DFT results

Co₂Ni₂Ag (R-3m, rhombohedral) was studied in EAM (force field), where its volume equals 12 A^3/atom.
Within GFN1-xTB (tight binding), a two-dimensional (2D) nanosheet of WMoS₄ (uniaxial strain ε_yy = +1.5%, y in-plane and ⊥ shortest lattice vector) is found to have a strain energy per atom of 1.934 meV per atom and a uniaxial stress as force per unit width (positive for tension) of 1.339 N/m.
Within optB88-vdW, TiF₂Br₂ (Cmmm, orthorhombic) (+1.6% (010) biaxial strain) is found to have a strain energy per atom of 5.910 meV per atom and a half-trace of the in-plane stress tensor (compression negative) of 2.339 GPa.
As measured, CsPbI3 (Pnma) has a volume of 44.51 Å³/atom (295 K, diffraction). Within PBE, α-CsPbI3 (Pm-3m) is found to have a volume of 53 A^3/atom.
Within PBE+U, ScCr₃ZnO₈ (P6₃mc, hexagonal) is found to have a total magnetic moment per atom of 0.5 μ_B/atom.
LiYInP2 (Pmmm) was studied in PBEsol (remark: doubtful: the k-mesh, or the interpolation on it, may be too coarse), where its DOS near E_F (about ±0.2 eV) equals 0.311 states/eV per atom.
Within MACE-MPA-0 (machine-learned potential), MnP₂FeO₆ (R3, rhombohedral) (remark: doubtful: it relaxed to a cell whose proportions differ from the given one's by over 8%) is found to have a volume of 19 A^3/atom.
Within revPBE+D3(BJ), orthorhombic SiS₂ (Ibam, orthorhombic) is found to have an orientationally averaged effective hole mass (harmonic average) of 1.558 mₑ.
Within PBEsol, CaMg₂Sb₂ (P-3m1, trigonal) (ε = +2.4% along [1-100], all other strain components zero) is found to have an orientationally averaged effective hole mass (harmonic average) of 0.200 mₑ, a strain energy per atom of 3.992 meV per atom and a uniaxial stress (tension positive) of 1.881 GPa.
Within PBE, TaVO₅ (Cm, monoclinic) is found to have a mass per unit volume of 5.532 g/cm^3, a nearest-neighbor distance averaged over all atoms of 1.795 Å, a length of lattice vector a of 12.48 Å, a lattice constant b of 3.777 Å, a c lattice constant of 3.973 Å and a β angle of the conventional unit cell of 90.68 deg.
Within HSE06, a two-dimensional (2D) nanosheet of CdSnI₄ is found to have a calculated electronic band gap of 2.7 eV.
A two-dimensional (2D) nanosheet of CoCrS₂Br₂ (biaxial strain ε_∥ = +0.5%) was studied in PBE (remark: doubtful), where its DOS near E_F (about ±0.2 eV) equals 0.208 states/eV per atom and its spin polarization near the Fermi level equals 41.53 %.
K₂NaScF₆ (P4/mmm, tetragonal) (+1.6% biaxial strain in (110), no Poisson relaxation) was studied in PBE (remark: doubtful), where its conduction-band effective mass equals 4.77 mₑ.
In experiments on YP (Fm-3m), the formation enthalpy is -73.7 kcal/mol (NaCl type). Within revTPSS, YP (Fm-3m) (remark: doubtful: it includes the strain energy of another functional's geometry) is found to have a heat of formation of -1.7 eV per atom.
Within PBE+D3(BJ), GaB2P3 (Cmc21) (-1.2% biaxial strain in the (100) plane) is found to have a strain energy per atom of 4.350 meV per atom and a half-trace of the in-plane stress tensor (compression negative) of -4.160 GPa.
CsGeI₂Br (Pmmm, orthorhombic) was studied in GLLB-SC, where its calculated smallest valence-to-conduction band gap at the same k-point equals 2.943 eV.